Simulation summary

Crystal	Symmetry	Case	Method	Remark	Result	measured
chalcopyrite ZnGeP2	I-42d	temperature: 300	Boltzmann equation in PET-MAD, on a structure that the potential relaxed and DFT didn't	-	mean lattice thermal conductivity at 300 K by the Boltzmann equation in a learned potential 39.97 W/(m K); lattice thermal conductivity in its best direction at 300 K by the Boltzmann equation in a learned potential 40.16 W/(m K); lattice thermal conductivity in its worst direction at 300 K by the Boltzmann equation in a learned potential 39.60 W/(m K); ratio of the best direction's lattice thermal conductivity to the worst's at 300 K by the Boltzmann equation in a learned potential 1.01; mean lattice thermal conductivity with one isotope of each element at 300 K by the Boltzmann equation in a learned potential 43.61 W/(m K); mean width of the phonons, as a share of their frequency, at 300 K by the Boltzmann equation in a learned potential 0.82 %	thermal conductivity = 0.35 W/(cm K) (chalcopyrite, single crystal)
magnesium tungsten oxide (Mg3WO6)	R-3	temperature: 300	Boltzmann equation in PET-OMat, on a structure that the potential relaxed and DFT didn't	-	mean lattice thermal conductivity at 300 K by the Boltzmann equation in a learned potential 3.29 W/(m K); lattice thermal conductivity in its best direction at 300 K by the Boltzmann equation in a learned potential 3.34 W/(m K); lattice thermal conductivity in its worst direction at 300 K by the Boltzmann equation in a learned potential 3.19 W/(m K); ratio of the best direction's lattice thermal conductivity to the worst's at 300 K by the Boltzmann equation in a learned potential 1.05; mean lattice thermal conductivity with one isotope of each element at 300 K by the Boltzmann equation in a learned potential 3.30 W/(m K); mean width of the phonons, as a share of their frequency, at 300 K by the Boltzmann equation in a learned potential 3.72 %	-
NaTe2IO8	C2/c	temperature: 300	Boltzmann equation in PET-MAD, on a structure that the potential relaxed and DFT didn't	-	mean lattice thermal conductivity at 300 K by the Boltzmann equation in a learned potential 2.57 W/(m K); lattice thermal conductivity in its best direction at 300 K by the Boltzmann equation in a learned potential 3.23 W/(m K); lattice thermal conductivity in its worst direction at 300 K by the Boltzmann equation in a learned potential 1.48 W/(m K); ratio of the best direction's lattice thermal conductivity to the worst's at 300 K by the Boltzmann equation in a learned potential 2.18; mean lattice thermal conductivity with one isotope of each element at 300 K by the Boltzmann equation in a learned potential 2.58 W/(m K); mean width of the phonons, as a share of their frequency, at 300 K by the Boltzmann equation in a learned potential 2.45 %	-
α-NaAlH4	-	temperature: 300	Boltzmann equation in PET-OMat, on a structure that the potential relaxed and DFT didn't	-	mean lattice thermal conductivity at 300 K by the Boltzmann equation in a learned potential 2.13 W/(m K); lattice thermal conductivity in its best direction at 300 K by the Boltzmann equation in a learned potential 2.30 W/(m K); lattice thermal conductivity in its worst direction at 300 K by the Boltzmann equation in a learned potential 1.77 W/(m K); ratio of the best direction's lattice thermal conductivity to the worst's at 300 K by the Boltzmann equation in a learned potential 1.30; mean lattice thermal conductivity with one isotope of each element at 300 K by the Boltzmann equation in a learned potential 2.13 W/(m K); mean width of the phonons, as a share of their frequency, at 300 K by the Boltzmann equation in a learned potential 4.00 %	-
cubic Na2WO4	-	temperature: 300	Boltzmann equation in PET-MAD, on a structure that the potential relaxed and DFT didn't	-	mean lattice thermal conductivity at 300 K by the Boltzmann equation in a learned potential 2.59 W/(m K); lattice thermal conductivity in its best direction at 300 K by the Boltzmann equation in a learned potential 2.59 W/(m K); lattice thermal conductivity in its worst direction at 300 K by the Boltzmann equation in a learned potential 2.59 W/(m K); ratio of the best direction's lattice thermal conductivity to the worst's at 300 K by the Boltzmann equation in a learned potential 1.00; mean lattice thermal conductivity with one isotope of each element at 300 K by the Boltzmann equation in a learned potential 2.67 W/(m K); mean width of the phonons, as a share of their frequency, at 300 K by the Boltzmann equation in a learned potential 3.27 %	-
ordered BeTe0.75Se0.25	P-4m2	temperature: 300	Boltzmann equation in PET-MAD, on a structure that the potential relaxed and DFT didn't	-	mean lattice thermal conductivity at 300 K by the Boltzmann equation in a learned potential 39.15 W/(m K); lattice thermal conductivity in its best direction at 300 K by the Boltzmann equation in a learned potential 43.18 W/(m K); lattice thermal conductivity in its worst direction at 300 K by the Boltzmann equation in a learned potential 31.07 W/(m K); ratio of the best direction's lattice thermal conductivity to the worst's at 300 K by the Boltzmann equation in a learned potential 1.39; mean lattice thermal conductivity with one isotope of each element at 300 K by the Boltzmann equation in a learned potential 51.64 W/(m K); mean width of the phonons, as a share of their frequency, at 300 K by the Boltzmann equation in a learned potential 0.40 %	-
yttrium copper selenide (YCuSe2)	R-3m	temperature: 300, grain: 20	Boltzmann equation in PET-MAD, on a structure that the potential relaxed and DFT didn't	-	mean lattice thermal conductivity at 300 K by the Boltzmann equation in a learned potential 1.99 W/(m K); lattice thermal conductivity in its best direction at 300 K by the Boltzmann equation in a learned potential 2.13 W/(m K); lattice thermal conductivity in its worst direction at 300 K by the Boltzmann equation in a learned potential 1.93 W/(m K); ratio of the best direction's lattice thermal conductivity to the worst's at 300 K by the Boltzmann equation in a learned potential 1.10; mean lattice thermal conductivity with one isotope of each element at 300 K by the Boltzmann equation in a learned potential 2.00 W/(m K); mean width of the phonons, as a share of their frequency, at 300 K by the Boltzmann equation in a learned potential 4.50 %	-
LiNbO2	P63/mmc	temperature: 300	Boltzmann equation in PET-MAD, on a structure that the potential relaxed and DFT didn't	-	mean lattice thermal conductivity at 300 K by the Boltzmann equation in a learned potential 13.45 W/(m K); lattice thermal conductivity in its best direction at 300 K by the Boltzmann equation in a learned potential 17.64 W/(m K); lattice thermal conductivity in its worst direction at 300 K by the Boltzmann equation in a learned potential 5.07 W/(m K); ratio of the best direction's lattice thermal conductivity to the worst's at 300 K by the Boltzmann equation in a learned potential 3.48; mean lattice thermal conductivity with one isotope of each element at 300 K by the Boltzmann equation in a learned potential 13.53 W/(m K); mean width of the phonons, as a share of their frequency, at 300 K by the Boltzmann equation in a learned potential 2.34 %	-
In7Te10	R32	temperature: 300	Boltzmann equation in PET-OMAD, on a structure that the potential relaxed and DFT didn't	-	mean lattice thermal conductivity at 300 K by the Boltzmann equation in a learned potential 0.41 W/(m K); lattice thermal conductivity in its best direction at 300 K by the Boltzmann equation in a learned potential 0.56 W/(m K); lattice thermal conductivity in its worst direction at 300 K by the Boltzmann equation in a learned potential 0.34 W/(m K); ratio of the best direction's lattice thermal conductivity to the worst's at 300 K by the Boltzmann equation in a learned potential 1.66; mean lattice thermal conductivity with one isotope of each element at 300 K by the Boltzmann equation in a learned potential 0.41 W/(m K); mean width of the phonons, as a share of their frequency, at 300 K by the Boltzmann equation in a learned potential 2.69 %	-
CuGaTe2	I-42d	temperature: 300	Boltzmann equation in PET-MAD, on a structure that the potential relaxed and DFT didn't	-	mean lattice thermal conductivity at 300 K by the Boltzmann equation in a learned potential 12.11 W/(m K); lattice thermal conductivity in its best direction at 300 K by the Boltzmann equation in a learned potential 12.12 W/(m K); lattice thermal conductivity in its worst direction at 300 K by the Boltzmann equation in a learned potential 12.09 W/(m K); ratio of the best direction's lattice thermal conductivity to the worst's at 300 K by the Boltzmann equation in a learned potential 1.00; mean lattice thermal conductivity with one isotope of each element at 300 K by the Boltzmann equation in a learned potential 12.38 W/(m K); mean width of the phonons, as a share of their frequency, at 300 K by the Boltzmann equation in a learned potential 1.14 %	thermal conductivity = 6.7 W/(m K) (300 K, less the electrons' part, lattice part)
MnV2O5	Cmcm	temperature: 300	Boltzmann equation in PET-OMat, on a structure that the potential relaxed and DFT didn't	without scattering by spins	mean lattice thermal conductivity at 300 K by the Boltzmann equation in a learned potential 3.01 W/(m K); lattice thermal conductivity in its best direction at 300 K by the Boltzmann equation in a learned potential 4.15 W/(m K); lattice thermal conductivity in its worst direction at 300 K by the Boltzmann equation in a learned potential 1.63 W/(m K); ratio of the best direction's lattice thermal conductivity to the worst's at 300 K by the Boltzmann equation in a learned potential 2.55; mean lattice thermal conductivity with one isotope of each element at 300 K by the Boltzmann equation in a learned potential 3.01 W/(m K); lattice thermal conductivity along a at 300 K by the Boltzmann equation in a learned potential 4.15 W/(m K)	-
Hg2SnSiAs4	I-4	temperature: 300	Boltzmann equation in PET-MAD, on a structure that the potential relaxed and DFT didn't	without scattering by electrons	mean lattice thermal conductivity at 300 K by the Boltzmann equation in a learned potential 2.08 W/(m K); lattice thermal conductivity in its best direction at 300 K by the Boltzmann equation in a learned potential 2.08 W/(m K); lattice thermal conductivity in its worst direction at 300 K by the Boltzmann equation in a learned potential 2.07 W/(m K); ratio of the best direction's lattice thermal conductivity to the worst's at 300 K by the Boltzmann equation in a learned potential 1.01; mean lattice thermal conductivity with one isotope of each element at 300 K by the Boltzmann equation in a learned potential 2.09 W/(m K); lattice thermal conductivity along a at 300 K by the Boltzmann equation in a learned potential 2.08 W/(m K)	-
indium vanadium oxide (In2VO5)	Pna2_1	temperature: 300, grain: 50	Boltzmann equation in PET-OMat, on a structure that the potential relaxed and DFT didn't	without scattering by spins	mean lattice thermal conductivity at 300 K by the Boltzmann equation in a learned potential 4.26 W/(m K); lattice thermal conductivity in its best direction at 300 K by the Boltzmann equation in a learned potential 4.95 W/(m K); lattice thermal conductivity in its worst direction at 300 K by the Boltzmann equation in a learned potential 3.70 W/(m K); ratio of the best direction's lattice thermal conductivity to the worst's at 300 K by the Boltzmann equation in a learned potential 1.34; mean lattice thermal conductivity with one isotope of each element at 300 K by the Boltzmann equation in a learned potential 4.27 W/(m K); lattice thermal conductivity along a at 300 K by the Boltzmann equation in a learned potential 3.70 W/(m K)	-
MgMnTe2	P-4m2	temperature: 300	Boltzmann equation in PET-OMat, on a structure that the potential relaxed and DFT didn't	without scattering by spins	mean lattice thermal conductivity at 300 K by the Boltzmann equation in a learned potential 10.49 W/(m K); lattice thermal conductivity in its best direction at 300 K by the Boltzmann equation in a learned potential 10.56 W/(m K); lattice thermal conductivity in its worst direction at 300 K by the Boltzmann equation in a learned potential 10.35 W/(m K); ratio of the best direction's lattice thermal conductivity to the worst's at 300 K by the Boltzmann equation in a learned potential 1.02; mean lattice thermal conductivity with one isotope of each element at 300 K by the Boltzmann equation in a learned potential 10.79 W/(m K); lattice thermal conductivity along a at 300 K by the Boltzmann equation in a learned potential 10.56 W/(m K)	-
MgAl2O4	R3m	temperature: 300	Boltzmann equation in PET-MAD, on a structure that the potential relaxed and DFT didn't	-	mean lattice thermal conductivity at 300 K by the Boltzmann equation in a learned potential 24.54 W/(m K); lattice thermal conductivity in its best direction at 300 K by the Boltzmann equation in a learned potential 28.40 W/(m K); lattice thermal conductivity in its worst direction at 300 K by the Boltzmann equation in a learned potential 22.61 W/(m K); ratio of the best direction's lattice thermal conductivity to the worst's at 300 K by the Boltzmann equation in a learned potential 1.26; mean lattice thermal conductivity with one isotope of each element at 300 K by the Boltzmann equation in a learned potential 24.77 W/(m K); mean width of the phonons, as a share of their frequency, at 300 K by the Boltzmann equation in a learned potential 0.84 %	MgAl2O4 (spinel, Fd-3m): thermal conductivity = 0.15 W/(cm K) (single crystal, 298 K)
chalcopyrite CdSnAs2	-	temperature: 300	Boltzmann equation in PET-MAD, on a structure that the potential relaxed and DFT didn't	without scattering by electrons	mean lattice thermal conductivity at 300 K by the Boltzmann equation in a learned potential 10.05 W/(m K); lattice thermal conductivity in its best direction at 300 K by the Boltzmann equation in a learned potential 10.07 W/(m K); lattice thermal conductivity in its worst direction at 300 K by the Boltzmann equation in a learned potential 10.04 W/(m K); ratio of the best direction's lattice thermal conductivity to the worst's at 300 K by the Boltzmann equation in a learned potential 1.00; mean lattice thermal conductivity with one isotope of each element at 300 K by the Boltzmann equation in a learned potential 10.20 W/(m K); lattice thermal conductivity along a at 300 K by the Boltzmann equation in a learned potential 10.04 W/(m K)	thermal conductivity = 4 W/(m K) (298 K), thermal conductivity = 4 W/(m K) (chalcopyrite, 300 K)
BeCr2O4	Pnma	temperature: 300	Boltzmann equation in PET-OMat, on a structure that the potential relaxed and DFT didn't	without scattering by spins	mean lattice thermal conductivity at 300 K by the Boltzmann equation in a learned potential 45.23 W/(m K); lattice thermal conductivity in its best direction at 300 K by the Boltzmann equation in a learned potential 48.74 W/(m K); lattice thermal conductivity in its worst direction at 300 K by the Boltzmann equation in a learned potential 39.21 W/(m K); ratio of the best direction's lattice thermal conductivity to the worst's at 300 K by the Boltzmann equation in a learned potential 1.24; mean lattice thermal conductivity with one isotope of each element at 300 K by the Boltzmann equation in a learned potential 45.85 W/(m K); lattice thermal conductivity along a at 300 K by the Boltzmann equation in a learned potential 39.21 W/(m K)	-
ScAlN2	Pmc21	temperature: 300	Boltzmann equation in PET-MAD, on a structure that the potential relaxed and DFT didn't	-	mean lattice thermal conductivity at 300 K by the Boltzmann equation in a learned potential 48.64 W/(m K); lattice thermal conductivity in its best direction at 300 K by the Boltzmann equation in a learned potential 56.85 W/(m K); lattice thermal conductivity in its worst direction at 300 K by the Boltzmann equation in a learned potential 37.09 W/(m K); ratio of the best direction's lattice thermal conductivity to the worst's at 300 K by the Boltzmann equation in a learned potential 1.53; mean lattice thermal conductivity with one isotope of each element at 300 K by the Boltzmann equation in a learned potential 48.66 W/(m K); mean width of the phonons, as a share of their frequency, at 300 K by the Boltzmann equation in a learned potential 0.56 %	-
ZnIn4P4S	R3m	temperature: 300, grain: 20	Boltzmann equation in PET-MAD, on a structure that the potential relaxed and DFT didn't	-	mean lattice thermal conductivity at 300 K by the Boltzmann equation in a learned potential 12.35 W/(m K); lattice thermal conductivity in its best direction at 300 K by the Boltzmann equation in a learned potential 13.98 W/(m K); lattice thermal conductivity in its worst direction at 300 K by the Boltzmann equation in a learned potential 11.54 W/(m K); ratio of the best direction's lattice thermal conductivity to the worst's at 300 K by the Boltzmann equation in a learned potential 1.21; mean lattice thermal conductivity with one isotope of each element at 300 K by the Boltzmann equation in a learned potential 12.45 W/(m K); mean width of the phonons, as a share of their frequency, at 300 K by the Boltzmann equation in a learned potential 1.37 %	-
CdSnF6	R-3	temperature: 300	Boltzmann equation in PET-OMat, on a structure that the potential relaxed and DFT didn't	-	mean lattice thermal conductivity at 300 K by the Boltzmann equation in a learned potential 1.89 W/(m K); lattice thermal conductivity in its best direction at 300 K by the Boltzmann equation in a learned potential 2.34 W/(m K); lattice thermal conductivity in its worst direction at 300 K by the Boltzmann equation in a learned potential 1.67 W/(m K); ratio of the best direction's lattice thermal conductivity to the worst's at 300 K by the Boltzmann equation in a learned potential 1.40; mean lattice thermal conductivity with one isotope of each element at 300 K by the Boltzmann equation in a learned potential 1.90 W/(m K); mean width of the phonons, as a share of their frequency, at 300 K by the Boltzmann equation in a learned potential 6.46 %	-
zinc gallium telluride (ZnGa2Te4)	I-4	temperature: 300	Boltzmann equation in PET-MAD, on a structure that the potential relaxed and DFT didn't	-	mean lattice thermal conductivity at 300 K by the Boltzmann equation in a learned potential 6.13 W/(m K); lattice thermal conductivity in its best direction at 300 K by the Boltzmann equation in a learned potential 6.79 W/(m K); lattice thermal conductivity in its worst direction at 300 K by the Boltzmann equation in a learned potential 5.80 W/(m K); ratio of the best direction's lattice thermal conductivity to the worst's at 300 K by the Boltzmann equation in a learned potential 1.17; mean lattice thermal conductivity with one isotope of each element at 300 K by the Boltzmann equation in a learned potential 6.31 W/(m K); mean width of the phonons, as a share of their frequency, at 300 K by the Boltzmann equation in a learned potential 0.70 %	-
Mg2GeSiN4	Pc	temperature: 300	Boltzmann equation in PET-MAD, on a structure that the potential relaxed and DFT didn't	-	mean lattice thermal conductivity at 300 K by the Boltzmann equation in a learned potential 49.99 W/(m K); lattice thermal conductivity in its best direction at 300 K by the Boltzmann equation in a learned potential 52.92 W/(m K); lattice thermal conductivity in its worst direction at 300 K by the Boltzmann equation in a learned potential 47.57 W/(m K); ratio of the best direction's lattice thermal conductivity to the worst's at 300 K by the Boltzmann equation in a learned potential 1.11; mean lattice thermal conductivity with one isotope of each element at 300 K by the Boltzmann equation in a learned potential 53.55 W/(m K); mean width of the phonons, as a share of their frequency, at 300 K by the Boltzmann equation in a learned potential 0.44 %	-
α-V2O5	Pmmn	temperature: 300	Boltzmann equation in PET-MAD, on a structure that the potential relaxed and DFT didn't	-	mean lattice thermal conductivity at 300 K by the Boltzmann equation in a learned potential 5.52 W/(m K); lattice thermal conductivity in its best direction at 300 K by the Boltzmann equation in a learned potential 9.22 W/(m K); lattice thermal conductivity in its worst direction at 300 K by the Boltzmann equation in a learned potential 2.05 W/(m K); ratio of the best direction's lattice thermal conductivity to the worst's at 300 K by the Boltzmann equation in a learned potential 4.49; mean lattice thermal conductivity with one isotope of each element at 300 K by the Boltzmann equation in a learned potential 5.54 W/(m K); mean width of the phonons, as a share of their frequency, at 300 K by the Boltzmann equation in a learned potential 2.71 %	thermal conductivity = 4.4 W/(m K) (298 K)
magnesium oxide (MgO)	Fm-3m	temperature: 300	Boltzmann equation in PET-OMat, on a structure that the potential relaxed and DFT didn't	-	mean lattice thermal conductivity at 300 K by the Boltzmann equation in a learned potential 44.57 W/(m K); lattice thermal conductivity in its best direction at 300 K by the Boltzmann equation in a learned potential 44.57 W/(m K); lattice thermal conductivity in its worst direction at 300 K by the Boltzmann equation in a learned potential 44.57 W/(m K); ratio of the best direction's lattice thermal conductivity to the worst's at 300 K by the Boltzmann equation in a learned potential 1.00; mean lattice thermal conductivity with one isotope of each element at 300 K by the Boltzmann equation in a learned potential 49.23 W/(m K); mean width of the phonons, as a share of their frequency, at 300 K by the Boltzmann equation in a learned potential 0.94 %	thermal conductivity = 38 W/(m K) (ceramic, 298 K)
calcium cobalt fluoride (CaCo2F6)	P-31m	temperature: 300	Boltzmann equation in PET-OMat, on a structure that the potential relaxed and DFT didn't	without scattering by spins	mean lattice thermal conductivity at 300 K by the Boltzmann equation in a learned potential 5.35 W/(m K); lattice thermal conductivity in its best direction at 300 K by the Boltzmann equation in a learned potential 5.97 W/(m K); lattice thermal conductivity in its worst direction at 300 K by the Boltzmann equation in a learned potential 4.11 W/(m K); ratio of the best direction's lattice thermal conductivity to the worst's at 300 K by the Boltzmann equation in a learned potential 1.45; mean lattice thermal conductivity with one isotope of each element at 300 K by the Boltzmann equation in a learned potential 5.36 W/(m K); lattice thermal conductivity along a at 300 K by the Boltzmann equation in a learned potential 5.97 W/(m K)	-
AgIn3Sb2Te2	P-4m2	temperature: 300	Boltzmann equation in PET-MAD, on a structure that the potential relaxed and DFT didn't	-	mean lattice thermal conductivity at 300 K by the Boltzmann equation in a learned potential 2.56 W/(m K); lattice thermal conductivity in its best direction at 300 K by the Boltzmann equation in a learned potential 2.86 W/(m K); lattice thermal conductivity in its worst direction at 300 K by the Boltzmann equation in a learned potential 1.97 W/(m K); ratio of the best direction's lattice thermal conductivity to the worst's at 300 K by the Boltzmann equation in a learned potential 1.45; mean lattice thermal conductivity with one isotope of each element at 300 K by the Boltzmann equation in a learned potential 2.57 W/(m K); mean width of the phonons, as a share of their frequency, at 300 K by the Boltzmann equation in a learned potential 3.32 %	-
zircon-type NbBO4	-	temperature: 300	Boltzmann equation in PET-MAD, on a structure that the potential relaxed and DFT didn't	-	mean lattice thermal conductivity at 300 K by the Boltzmann equation in a learned potential 34.42 W/(m K); lattice thermal conductivity in its best direction at 300 K by the Boltzmann equation in a learned potential 43.05 W/(m K); lattice thermal conductivity in its worst direction at 300 K by the Boltzmann equation in a learned potential 30.11 W/(m K); ratio of the best direction's lattice thermal conductivity to the worst's at 300 K by the Boltzmann equation in a learned potential 1.43; mean lattice thermal conductivity with one isotope of each element at 300 K by the Boltzmann equation in a learned potential 34.59 W/(m K); mean width of the phonons, as a share of their frequency, at 300 K by the Boltzmann equation in a learned potential 0.70 %	-
Ag2CdZn3Ga2S8	P-4	temperature: 300	Boltzmann equation in PET-MAD, on a structure that the potential relaxed and DFT didn't	-	mean lattice thermal conductivity at 300 K by the Boltzmann equation in a learned potential 2.45 W/(m K); lattice thermal conductivity in its best direction at 300 K by the Boltzmann equation in a learned potential 2.51 W/(m K); lattice thermal conductivity in its worst direction at 300 K by the Boltzmann equation in a learned potential 2.31 W/(m K); ratio of the best direction's lattice thermal conductivity to the worst's at 300 K by the Boltzmann equation in a learned potential 1.09; mean lattice thermal conductivity with one isotope of each element at 300 K by the Boltzmann equation in a learned potential 2.47 W/(m K); mean width of the phonons, as a share of their frequency, at 300 K by the Boltzmann equation in a learned potential 2.07 %	-
calcium scandium telluride (CaSc2Te4)	C2/m	temperature: 300	Boltzmann equation in PET-MAD, on a structure that the potential relaxed and DFT didn't	-	mean lattice thermal conductivity at 300 K by the Boltzmann equation in a learned potential 2.99 W/(m K); lattice thermal conductivity in its best direction at 300 K by the Boltzmann equation in a learned potential 4.21 W/(m K); lattice thermal conductivity in its worst direction at 300 K by the Boltzmann equation in a learned potential 1.74 W/(m K); ratio of the best direction's lattice thermal conductivity to the worst's at 300 K by the Boltzmann equation in a learned potential 2.42; mean lattice thermal conductivity with one isotope of each element at 300 K by the Boltzmann equation in a learned potential 3.03 W/(m K); mean width of the phonons, as a share of their frequency, at 300 K by the Boltzmann equation in a learned potential 1.95 %	-
CdGeP2	I-42d	temperature: 300	Boltzmann equation in PET-MAD, on a structure that the potential relaxed and DFT didn't	-	mean lattice thermal conductivity at 300 K by the Boltzmann equation in a learned potential 13.02 W/(m K); lattice thermal conductivity in its best direction at 300 K by the Boltzmann equation in a learned potential 13.19 W/(m K); lattice thermal conductivity in its worst direction at 300 K by the Boltzmann equation in a learned potential 12.68 W/(m K); ratio of the best direction's lattice thermal conductivity to the worst's at 300 K by the Boltzmann equation in a learned potential 1.04; mean lattice thermal conductivity with one isotope of each element at 300 K by the Boltzmann equation in a learned potential 13.49 W/(m K); mean width of the phonons, as a share of their frequency, at 300 K by the Boltzmann equation in a learned potential 0.80 %	thermal conductivity = 11 W/(m K) (298 K)
calcite-type VBO3	-	temperature: 300, grain: 50	Boltzmann equation in PET-OMat, on a structure that the potential relaxed and DFT didn't	without scattering by spins	mean lattice thermal conductivity at 300 K by the Boltzmann equation in a learned potential 30.94 W/(m K); lattice thermal conductivity in its best direction at 300 K by the Boltzmann equation in a learned potential 31.75 W/(m K); lattice thermal conductivity in its worst direction at 300 K by the Boltzmann equation in a learned potential 29.32 W/(m K); ratio of the best direction's lattice thermal conductivity to the worst's at 300 K by the Boltzmann equation in a learned potential 1.08; mean lattice thermal conductivity with one isotope of each element at 300 K by the Boltzmann equation in a learned potential 31.22 W/(m K); lattice thermal conductivity along a at 300 K by the Boltzmann equation in a learned potential 31.75 W/(m K)	-
magnesium boride (MgB4)	Pnma	temperature: 300	Boltzmann equation in PET-MAD, on a structure that the potential relaxed and DFT didn't	-	mean lattice thermal conductivity at 300 K by the Boltzmann equation in a learned potential 11.42 W/(m K); lattice thermal conductivity in its best direction at 300 K by the Boltzmann equation in a learned potential 13.30 W/(m K); lattice thermal conductivity in its worst direction at 300 K by the Boltzmann equation in a learned potential 9.22 W/(m K); ratio of the best direction's lattice thermal conductivity to the worst's at 300 K by the Boltzmann equation in a learned potential 1.44; mean lattice thermal conductivity with one isotope of each element at 300 K by the Boltzmann equation in a learned potential 12.42 W/(m K); mean width of the phonons, as a share of their frequency, at 300 K by the Boltzmann equation in a learned potential 1.28 %	-